Computed values

compound; space group; system; functional; remark; result; measured
tetragonal AlAuPt2; P4/mmm, no. 123; -; EAM (force field); doubtful: it relaxed to a cell whose proportions differ from the given one's by over 8%; "Hill shear modulus 44.49 GPa; aggregate Young's modulus Y (VRH) 124.5 GPa; elastic constant C11 281.4 GPa; elastic constant C12 162.0 GPa; elastic constant C13 185.6 GPa; elastic constant C33 231.1 GPa"; -
C5H4N2O2; P21/m; -3% uniaxial strain along [010]; HSE06+D3; doubtful; hole eff. mass (directional harmonic avg.) 6.484 m0; -
cubic AuCoGeMn; F-43m, no. 216; -; r2SCAN meta-GGA; -; "volumetric mass density 10.63 g/cm^3; average nearest-neighbor distance ⟨dNN⟩ 2.689 Å; lattice parameter along the a axis 6.210 Å; Au-site bond length averaged over the 8 nearest neighbours 2.689 Å"; -
Nb5Te4; I4/m; -; DFT (PBEsol); -; N(E) within ~0.2 eV of EF 0.591 states/eV per atom; -
rhombohedral BiCl6Ga; R-3, no. 148; -; PET-OMat-S+D3(BJ) (machine-learned potential); -; frequency of the lowest Γ-point optical mode (negative values denote imaginary frequencies) 62.16 1/cm; -
tetragonal AlMnV2; P42/mmc, no. 131; -; PET-OMat-S (machine-learned potential); without LO-TO splitting; highest phonon wavenumber at q = 0 (without LO–TO splitting) 415 1/cm; -
orthorhombic Cr3Mn2RuV2; Pmmm, no. 47; -; PBEsol+DMFT; -; "maximum long-time d-shell magnetic moment in the paramagnetic phase 1.842 μB; largest instantaneous d-shell moment m_inst 2.611 μB"; -
tetragonal HgMnZr2; P4/mmm, no. 123; P = 7.5 GPa; DFT (PBEsol); -; average volume per atom 17.5 A^3/atom; -
trigonal MnO6PbW; P312, no. 149; -; MACE-MPA-0 (machine-learned potential); -; average volume per atom 14.0 A^3/atom; -
wurtzite indium arsenide; P63mc, no. 186; biaxially strained by +0.8% in the (10-10) plane; TPSS; -; calculated Eg 0.00 eV; InAs (wurtzite, P63mc): band gap = 0.48 eV (nanostructure, 10 K, polarized photocurrent spectroscopy)
HfZrVS6; R3; -; r²SCAN+D3(BJ); -; "N(E) within ~0.2 eV of EF 0.521 states/eV per atom; spin polarization P close to the Fermi level 97.73 %; largest on-site spin moment 1.218 μB"; -
cubic Ba2NiO6Pt; Fm-3m, no. 225; -; HSE12; -; calculated Eg 0.00 eV; -